{"compound": "AgInSnSe4", "space_group": "I-4", "system": "at 300 K", "experimental value": "AgInSnSe4 (alloy, I-42d): thermal conductivity 0.47 W/(m K) (295 K)", "method": "r2SCAN+rVV10", "κL along a [W/mK]": 2.0, "b-axis lattice thermal conductivity [W/mK]": 2.0, "κL along c [W/mK]": 2.0}
{"compound": "CaNiO8Pd3", "space_group": "No. 166", "method": "r2SCAN+U", "remark": "without LO-TO splitting", "ω_max(Γ) [cm⁻¹]": 600}
{"compound": "O6SnTiZr", "space_group": "No. 102", "method": "HSE06 hybrid DFT", "electronic part of the relative permittivity (εel)": 4.65, "optical refractive index": 2.16, "birefringence Δn": 0.128, "reflectivity below the band gap": 0.134, "electronic polarizability αe [Å³ per formula unit]": 13.9}
{"compound": "Ba2O5Y2", "space_group": "No. 12", "system": "holes in the valence band", "method": "HSE06 + spin-orbit coupling", "S at carrier concentration 1e+18 cm⁻³ and T = 300 K [uV/K]": 604, "S at carrier concentration 1e+19 cm⁻³ and T = 300 K [uV/K]": 407, "S at carrier concentration 1e+20 cm⁻³ and T = 300 K [uV/K]": 216, "S at carrier concentration 1e+21 cm⁻³ and T = 300 K [uV/K]": 71}
{"compound": "AsPt5Tl", "space_group": "No. 123", "method": "HSE06 + spin-orbit coupling", "intrinsic thermopower at 300 K with a scattering rate proportional to the density of states [uV/K]": 16, "intrinsic thermopower at 600 K with a scattering rate proportional to the density of states [uV/K]": 17, "intrinsic thermopower at 900 K with a scattering rate proportional to the density of states [uV/K]": 15}
{"compound": "CaLaON", "space_group": "P4/mmm", "system": "holes", "method": "HSE06 + spin-orbit coupling", "S at carrier concentration 1e+18 cm⁻³ and T = 600 K [uV/K]": 568, "S at carrier concentration 1e+19 cm⁻³ and T = 600 K [uV/K]": 373, "S at carrier concentration 1e+20 cm⁻³ and T = 600 K [uV/K]": 197, "S at carrier concentration 1e+21 cm⁻³ and T = 600 K [uV/K]": 89}
{"compound": "FeLaO6SnSr", "space_group": "No. 7", "method": "r2SCAN+U and HSE06", "electronic part of the relative permittivity (εel)": 4.45, "lattice contribution to the static dielectric constant": 18.6, "optical refractive index": 2.11, "birefringence Δn": 0.017, "reflectivity below the band gap": 0.127, "electronic polarizability αe [Å³ per formula unit]": 16.4}
{"compound": "Cs2Mn3Te4", "space_group": "No. 72", "method": "r2SCAN+rVV10", "RMS atomic displacement (Te, a axis, 298 K) [angstrom]": 0.129, "rms displacement u_rms of Te along [010] at T = 298 K [angstrom]": 0.128, "Te c-axis RMS displacement at 298 K [angstrom]": 0.131}